First-principles data

crystal, symmetry, functional, result, experiment
3R-zirconium dichloride, -, optB88-vdW, a 3.402 angstrom; unit-cell edge length c 19.413 angstrom, "a = 3.382, c = 19.38 Å (diffraction)"
chalcopyrite copper gallium telluride, -, rVV10, a 6.132 angstrom; unit-cell edge length c 12.254 angstrom, "a = 6.013, c = 11.92 Å (chalcopyrite)"
tolbachite (cupric chloride), C2/m, vdW-DF-cx, a 6.814 angstrom; lattice constant b 3.282 angstrom; unit-cell edge length c 6.679 angstrom; beta 120.16 degrees, "a = 6.897, b = 3.296, c = 6.816 Å (monoclinic layered, 293 K, x-ray powder diffraction, on the paper's own axes)"
MoI2, Cmce, r2SCAN+D3, a 15.855 angstrom; lattice constant b 12.643 angstrom; unit-cell edge length c 12.637 angstrom, "a = 15.803, b = 12.562, c = 12.562 Å (diffraction, on the paper's own axes)"
Ag2In2GeSe6, Cc, HSE06+D3, a 12.612 angstrom; lattice constant b 7.419 angstrom; unit-cell edge length c 12.555 angstrom; beta 109.85 degrees, "a = 12.692, b = 7.492, c = 12.644 Å (on the paper's own axes)"
alpha-manganese arsenide, P63/mmc, r2SCAN, a 3.751 angstrom; unit-cell edge length c 5.710 angstrom, "a = 3.72, c = 5.71 Å (NiAs type (B8))"
BaCuTeF, P4/nmm, r2SCAN, a 4.419 angstrom; unit-cell edge length c 9.428 angstrom, "a = 4.43, c = 9.371 Å (cell quoted from ICSD entry 245624)"
Cr2O3, R-3c, RPBE, a 4.999 angstrom; unit-cell edge length c 13.893 angstrom, "a = 4.96, c = 13.589 Å (diffraction)"
uranium mononitride, Fm-3m, SCAN, a 4.829 angstrom, a = 4.88 Å (face-centred cubic)
barium tetratitanate, Pmmn, BLYP, a 3.827 angstrom; lattice constant b 14.847 angstrom; unit-cell edge length c 6.475 angstrom, "a = 3.797, b = 14.532, c = 6.294 Å (X-ray powder diffraction, on the paper's own axes)"
epsilon-iron monosilicide, -, r2SCAN, a 4.442 angstrom, "a = 4.489 Å (B20, 298 K)"
Fe3C-type Pd3Si, -, r2SCANh, a 5.840 angstrom; lattice constant b 7.537 angstrom; unit-cell edge length c 5.239 angstrom, "a = 5.735, b = 7.555, c = 5.26 Å (diffraction, on the paper's own axes)"